Q: What does PBEsol give for cristobalite-type boron phosphate (biaxially strained by +0.8% in the (001) plane)?
A: The calculated VBM–CBM gap is 7.29 eV.

Task: estimate the r2SCAN result for Sr2Co2O5 (P4/mmm) (spins ferromagnetic).
Answer: density of states within about 0.2 eV of the Fermi energy 0.433 states/eV per atom, spin polarization near the Fermi level -80.83 % and maximum local spin moment 2.488 Bohr magnetons
When SrCoO2.5 (Ima2) is measured, the ordered moment is 3.12 μB (for Co, give or take 0.13, the larger of two, on the octahedral site, at 10 K, by neutron diffraction, on a powder).

Task: estimate the LDA result for epsilon-iron.
Answer: atomic volume 9.5 Å³ per atom
When Fe (Im-3m) is measured, the volume is 11.78 Å³/atom (diffraction).

Q: What does MACE-MPA-0 (machine-learned potential) give for GeSi2 (No. 119) (biaxially strained by +1% in the (001) plane) (remark: without LO-TO splitting)?
A: The highest optical phonon frequency at Γ is 388 cm^-1.

Q: What does PBE give for NaSb (No. 227)?
A: The min. optical phonon freq. at Γ (imag. as negative) is -117.7 cm^-1.

Task: estimate the PBEsol result for TiO2 (P21/c) (on the lattice of HfO2) (remark: doubtful: a control may not isolate what it is meant to, or may not be quite as described).
Answer: calculated lowest direct bandgap 2.665 eV
Experimentally, unstrained TiO2 (anatase, I41/amd) has a smallest direct gap of 3.5 eV.

Task: estimate the PBEsol result for VFeO3 (No. 161) (biaxially strained by -3% in the (0001) plane) (remark: doubtful).
Answer: density of states within about 0.2 eV of the Fermi energy 0.728 states/eV per atom, spin polarization near the Fermi level -28.24 %, maximum local spin moment 2.311 Bohr magnetons, strain energy Es 11.97 meV per atom and half-trace of the in-plane stress tensor (compression negative) 3.573 GPa

Task: estimate the PET-MAD-S 1.6 (machine-learned potential) result for Al3In2P2As3 (No. 44).
Answer: Debye temperature (elastic) 337.0 K

Q: What does PBEsol+D3 give for Janus SnSSe (No. 156) (ε_[11-20] = +2.4%, uniaxial) (remark: doubtful: the gap is so narrow that the bands may be inverted)?
A: The me* is 0.27 m0.

Task: estimate the PET-MAD-S 1.6 (machine-learned potential) result for AlIn4N3As2 (No. 160).
Answer: formation energy from the elements -0.14 eV per atom

Task: estimate the PBE result for CGe2Si5 (No. 160).
Answer: atomic volume 18.6 Å³ per atom

Q: What does HSE06@PBE give for GaInAl2O6 (No. 164)?
A: The calculated lowest direct bandgap is 4.214 eV.